With SOGGA, we obtain for TiSrO3 in R-3 a lowest zone-centre optic mode frequency (negative when imaginary) of 135.2 cm⁻¹, an average high-frequency dielectric constant of 4.725, a static refractive index n(0) averaged over directions of 2.174 and a double refraction (ne − no) of -0.211. In the lab, TiSrO3 (Pm-3m) shows a refractive index of 2.49. In the lab, TiSrO3 (cubic perovskite, Pm-3m) shows an electronic permittivity of 5.1 (single crystal, ellipsometry). In the lab, TiSrO3 (phase not stated) shows a size of the birefringence of 0.001 (single crystal, 99% 18O-substituted, ferroelectric, approximate low-temperature maximum, zero field, rotating analyzer).
Calculations on Al5AsSb4 in R3m (-2.4% biaxial strain in the (0001) plane) with r2SCAN yield a lowest zone-centre optic mode frequency (negative when imaginary) of 39.80 cm⁻¹, a directionally averaged lattice thermal conductivity κL at 300 K of 35.44 W/mK, a κL perpendicular to c at 300 K of 38.69 W/mK and an average lattice thermal conductivity of the isotopically pure crystal at 300 K of 36.21 W/mK.
Calculations on Pb3Cu2Se2Te3 in R3m with r2SCAN yield a lowest zone-centre optic mode frequency (negative when imaginary) of -57.33 cm⁻¹.
With r2SCAN+SOC, we obtain for YB in Cmcm a lowest zone-centre optic mode frequency (negative when imaginary) of 133.6 cm⁻¹.